Ti2NbMoAl4 in Pmmm / SevenNet-0 (machine-learned potential) (remark: doubtful: it relaxed to a cell whose proportions differ from the given one's by over 8%; without LO-TO splitting) / highest zone-center phonon: 297 cm-1
ilmenite-type MnNiO3 in R-3, biaxial ε∥ = -1%, (0001) plane / HSE06+BSE / binding energy of the lowest direct exciton: 0.978 eV / energy of the lowest bright exciton: 2.587 eV
NiCo3 in Pm-3m / DFT-PBEsol / lowest optical phonon at the zone centre (negative if imaginary): 182.4 cm⁻¹
KGaSi in P-6m2 / DFT-PBEsol / shear modulus (Hill average): 25.45 GPa / Young's modulus (Hill average): 61.58 GPa / elastic constant C11: 117.3 GPa / elastic constant C12: 30.91 GPa / elastic constant C13: 4.23 GPa
BaMnSO in P21/m / DFT (r2SCAN) / formation energy: -2.21 eV/atom
ordered Zr0.75Ti0.25O2 in P-43m, biaxial ε∥ = +0.8%, (001) plane / DFT (r2SCAN) / volume: 11.0 Å³/atom
hcp indium / HSE12s+SOC / volume: 26.8 Å³/atom [lab value: In (I4/mmm): volume = 26.14 Å³/atom (diffraction)]
RbCdIrBrCl5 in P1 / LAK / theoretical band gap: 2.65 eV
Ga2ZnGeO6 in R3 / DFT-PBEsol / volume: 9.8 Å³/atom
ordered Mg0.5Hg0.5Te in P3m1 / hybrid DFT (HSE06) / theoretical band gap: 0.92 eV
AgInGeTe2S2 in C2 / DFT-PBEsol / mean distance from S to its 3 nearest neighbours: 2.425 Å / mean distance from Te to its 3 nearest neighbours: 2.706 Å
SrMg7O8 in P3m1 / BEEF-vdW / formation energy: -2.69 eV/atom